Calculated properties

Compound  Space group  System  Functional  Remark  Result  observed
In₃BN₃P  P3m1  +1% biaxial strain in the (11-20) plane  r2SCAN  -  E_strain 2.565 meV atom⁻¹; half-trace of the in-plane stress tensor (compression negative) 2.800 GPa  -
CuSb₂  Pnnm  -  r2SCAN  -  lowest optical phonon frequency at Γ (imaginary shown as negative) 59.90 1/cm  -
LiGeNO  Pmmn  -  HSE06  -  lowest optical phonon frequency at Γ (imaginary shown as negative) 188.2 1/cm  -
Bi₂STeCl₂  P3m1  +1% uniaxial strain along [0001]  rVV10  -  average volume per atom 31.1 Å³/atom  -
Al₃Au₂Ba  P6/mmm  -  r2SCAN  -  c-axis resistivity scaling figure of merit (ρ_0λ) 12.46 10⁻¹⁶ Ω m²  -
RuCa₂  Fm3̄m  -  PBEsol  -  average volume per atom 25.9 Å³/atom  -
ZrSi3C4  P-4m2  -  PBEsol  -  lowest optical phonon frequency at Γ (imaginary shown as negative) 125.2 1/cm  -
wurtzite gallium monoarsenide  P6₃mc  -1.5% biaxial strain in the (11-20) plane  LDA  -  average volume per atom 21.5 Å³/atom  unstrained GaAs (F-43m): volume 22.59 Å³/atom (diffraction)
platinous sulfide (PtS)  P4₂/m  +1.5% biaxial strain in the (001) plane  HSE06  without LO-TO splitting  highest phonon wavenumber at q = 0 (without LO–TO splitting) 447 1/cm  -
Hg₄ZnS₄Te  I4̄  -  MACE-MPA-0 (machine-learned potential)  -  Hill shear modulus 14.03 GPa; Young's modulus (Voigt–Reuss–Hill average) 37.86 GPa; elastic stiffness coefficient c11 57.15 GPa; elastic stiffness coefficient c12 29.74 GPa; elastic stiffness coefficient c13 37.07 GPa; elastic stiffness coefficient c33 53.78 GPa  -
K4CdAsP  R3m  -  LDA  -  average volume per atom 34.0 Å³/atom  -
Li2MgGeS2Se2  C2  -  MS2  doubtful: it includes the strain energy of another functional's geometry  enthalpy of formation -1.08 eV per atom  -
wurtzite zinc telluride  P6₃mc  +1.12% shear strain between [1-100] and [11-20]  PBEsol  -  lowest optical phonon frequency at Γ (imaginary shown as negative) 41.71 1/cm; direction-averaged lattice contribution to the thermal conductivity at room temperature 17.31 W/(m·K); in-plane (⊥ c) lattice thermal conductivity at room temperature 17.48 W/(m·K); c-axis lattice thermal conductivity at room temperature 16.96 W/(m·K); mean phonon thermal conductivity κ_ph at room temperature, excluding phonon-isotope scattering 17.95 W/(m·K)  unstrained ZnTe (F-43m): thermal conductivity 0.18 W/(cm K) (300 K, lattice part), thermal conductivity 13.21 W/(m K) (295 K, photopyroelectric diffusivity and effusivity)
Cd₂Sr₂SiGe  P4mm  -  r2SCAN  -  ρ_calc 5.320 g/cc; average nearest-neighbor distance ⟨d_NN⟩ 2.995 angstrom; lattice parameter a 4.547 angstrom; length of lattice vector c 7.560 angstrom; mean distance d_avg of the 4 nearest atoms from the Cd site 2.852 angstrom  -
LiAuF₆  R3̄  -  r2SCAN  -  average volume per atom 12.1 Å³/atom  -
ScCaNaF₆  P3  -  vdW-DF-cx  -  average volume per atom 11.3 Å³/atom  -
Al₄CuMo  I4/mmm  on the lattice of TiCuAl4  PBEsol  -  c-axis resistivity scaling figure of merit (ρ_0λ) 18.47 10⁻¹⁶ Ω m²  -
Mg₅SSe₄  Immm  -  OFR2  -  calculated band gap 2.14 eV  -
Y2CuO2  I4/mmm  on the lattice of Y2AuO2  MACE-MPA-0 (machine-learned potential)  without LO-TO splitting  highest phonon wavenumber at q = 0 (without LO–TO splitting) 473 1/cm  -
carborundum (SiC)  P3m1  +3% biaxial strain in the (11-20) plane  r2SCAN  without LO-TO splitting  highest phonon wavenumber at q = 0 (without LO–TO splitting) 879 1/cm  unstrained SiC (3C (zinc blende), F-43m): highest zone-centre phonon 797.5 cm⁻¹ (292 K, FTIR reflectance)
Hg4ZnSe2Te3  Imm2  -  LDA  -  calculated band gap 0.00 eV  -
ScKS₂  P3̄m1  -  OFR2  -  average volume per atom 22.6 Å³/atom  ScKS2 (R-3m): volume 22.76 Å³/atom (292 K, diffraction)
MoTiSnS₅Se  Cm  -  TASK  -  calculated band gap 0.00 eV  -
Ga₂Mn₂LaC  P4/mmm  -  PBEsol  -  magnetic moment 0.23 Bohr magnetons per atom  -
Zr₂ScAl  Pmm2  -  HSE06  -  DOS within ~0.2 eV of E_F 1.079 states/eV per atom; mean magnitude of the group velocity on the Fermi surface 2.474 10⁵ m/s  -
sodium metathioantimonite (NaSbS₂)  C2/c  on the lattice of NaAsS2  PBEsol  doubtful: the gap is so narrow that the bands may be crossed or inverted  calculated lowest direct band-gap energy E_dir 0.312 eV  NaSbS2 (alloy, Fm-3m): smallest direct gap 2.0 eV (film, optical absorption)
calcium fluorotitanate (CaTiF₆)  Fm3̄m  -  LDA  doubtful: it includes the strain energy of another functional's geometry  enthalpy of formation -3.85 eV per atom  -
TiSb₂Rh₉  P3̄m1  -  GAM  -  DOS within ~0.4 eV of E_F 0.850 states/eV per atom  -
InGaB2N4  R3m  -  PET-MAD-S 1.6 (machine-learned potential)  -  lowest optical phonon frequency at Γ (imaginary shown as negative) 72.86 1/cm  -
Mg₃Ca  P6₃/mmc  -  mBEEF  -  DOS within ~0.2 eV of E_F 0.477 states/eV per atom  -
K₂RbCsCl₄  P2/m  -  BEEF-vdW  -  calculated lowest direct band-gap energy E_dir 4.878 eV  -
InGeTe₃  P3̄1m  -  HSE06+D3(BJ)  -  elastic stiffness coefficient c33 42.38 GPa; elastic stiffness coefficient c44 13.91 GPa; ν_VRH 0.257  -